Computed values

[HSE06 hybrid DFT] SnTe3O8 [Ia-3]: complexity factor of the electrons in HSE06 = 0.9, electron mass in HSE06, in the lightest direction = 0.78 mₑ, electron mass in HSE06, in the heaviest direction = 0.78 mₑ, least vertical distance from the electrons' band to the next, near its edge, in HSE06 = 0.30 eV, assured complexity factor of the electrons in HSE06 = 0.9, assured density-of-states mass of the electrons in HSE06 = 0.75 mₑ
[GW (G0W0@r2SCAN)] B2HfMgO6 [R-3, rhombohedral]: calculated band gap = 8.05 eV
[r2SCAN+rVV10] Ag2HgS3SnTe [Cm, monoclinic]: formation energy = -0.24 eV per atom
[r2SCAN meta-GGA] Co2PdPt2 [Cmmm, orthorhombic]: bulk modulus = 217 GPa
[r2SCAN meta-GGA] Mg16Sb32Sr31 [Cm, monoclinic]: density = 4.28 g/cm³, energy above competing phases = 29 meV/atom, cohesive energy = 3.17 eV/atom, states at Fermi level = 0.23 per eV per atom
[r2SCAN+U+rVV10, with faces that a learned potential relaxed and DFT didn't] cubic strontium titanate [Pm-3m, cubic]: formation energy of a 5 nm particle, from slabs that a learned potential relaxed and DFT didn't = -3.359 eV per atom
[derived from HSE06, and from the study of doping limits (r2SCAN, against HSE06's band edges)] CdLa2NiO6 [P21/c, monoclinic]: span between the two doping limits = 1.10 eV
[r2SCAN meta-GGA] rubidium indium diselenide (RbInSe2) [C2/c, monoclinic]: magnetic moment = 0.00 μB per atom
[r2SCAN+rVV10] Ac2HfMgTe6 (11-1) surface [P21/c, monoclinic]: surface energy = 0.63 J/m²
[r2SCAN+rVV10] InPaRu2 (110) surface [Fm-3m, cubic]: work function = 3.80 eV
[r2SCAN meta-GGA] Li5Se12Ta6 [Pnnm, orthorhombic]: density = 7.96 g/cm³, energy above competing phases = -4 meV/atom, cohesive energy = 4.88 eV/atom, states at Fermi level = 0.19 per eV per atom
[r2SCAN meta-GGA] titanium monosulfide (TiS) [P-6m2, hexagonal]: density = 4.47 g/cm³, energy above competing phases = -125 meV/atom, cohesive energy = 5.45 eV/atom, states at Fermi level = 0.15 per eV per atom; vs experiment: TiS (P63/mmc): density = 4.46 g/cm³
[GGA-PBEsol] Cu16Mg6Si7 (111) surface [Fm-3m, cubic]: surface energy = 1.28 J/m²
[HSE06 hybrid DFT] SrCa(O2)2 [C2]: calculated band gap = 5.11 eV
[r2SCAN meta-GGA] GaMnN2 [I-42d, tetragonal] (remark: the magnetic order is undecided): magnetic moment = 0.00 μB per atom
[r2SCAN meta-GGA] F2O3Sr4 [R-3m, rhombohedral]: bulk modulus = 84 GPa
[r2SCAN+rVV10] CsGa2LiS2Te2 [P-1, triclinic]: volume = 29.2 Å³ per atom
[derived from a search for surface states (r2SCAN)] Ag2Al6AsP3S4 [P2/m, monoclinic] (remark: may differ on a face or cut of like energy): share of the crystal's semilocal gap that the face keeps = 100 %
[r2SCAN+rVV10] CsTaTe3 [P63/mmc, hexagonal]: shear modulus = 12 GPa, Young's modulus = 30 GPa
[r2SCAN meta-GGA] GeNi6Pt [P4/mmm, tetragonal], point defect H_i: change of the cell's net moment with one H atom added = -0.99 μB, net moment lost on adding one H atom = 0.99 μB
[HSE06 hybrid DFT] Al7As9Ga2 [P3m1, trigonal]: calculated least direct gap = 2.12 eV, calculated band gap with spin-orbit coupling = 1.77 eV
[r2SCAN meta-GGA] Co2MnGe [Cmcm]: formation energy = -0.22 eV per atom; vs experiment: Co2MnGe (Fm-3m): formation enthalpy = -127 kJ/mol (give or take 0.031, at 298 K, by direct synthesis calorimetry)
[r2SCAN+U] AlCr3LiO8V [R3m, rhombohedral] (remark: the magnetic order is undecided): largest atomic moment = 2.37 μB, magnetisation = 0.00 T, lead of parallel spins over the best other order = -56 meV per magnetic atom
[r2SCAN meta-GGA] HfW2B4 [Immm], (110) surface: surface energy = 2.44 J/m²
[r2SCAN+rVV10] Al4CdHgTe8 [C2, monoclinic]: magnetic moment = 0.00 μB per atom
[RPBE] AlNbZn2 (111) surface [P4/mmm, tetragonal]: adsorption energy of OH by RPBE = -0.91 eV
[HSE06 hybrid DFT] ordered Ga0.8Al0.2N [I-4m2, tetragonal]: calculated band gap = 3.38 eV; vs experiment: Ga0.8Al0.2N (alloy, wurtzite, P63mc): band gap = 3.88 eV (film, 295 K, optical transmission)
[r2SCAN meta-GGA] CN2Re5W2 [P-6m2, hexagonal]: formation energy = -0.14 eV per atom
[HSEsol] Zn3Ga4Ge6N14 [P3]: magnetic moment = 0.00 μB per atom
[r2SCAN meta-GGA] PbCl2-type barium iodide: density = 5.01 g/cm³, cohesive energy = 3.61 eV/atom; vs experiment: density = 5.15 g/cm³ (printed as specific gravity), cohesive energy = 3.55 eV per atom (heats of formation)
[r2SCAN meta-GGA] As2Pd2Sr [P4/nmm, tetragonal]: shear modulus = 30 GPa, Young's modulus = 82 GPa
[r2SCAN meta-GGA] CaHf3N5Sm [R3m, rhombohedral]: shear modulus = 153 GPa, Young's modulus = 368 GPa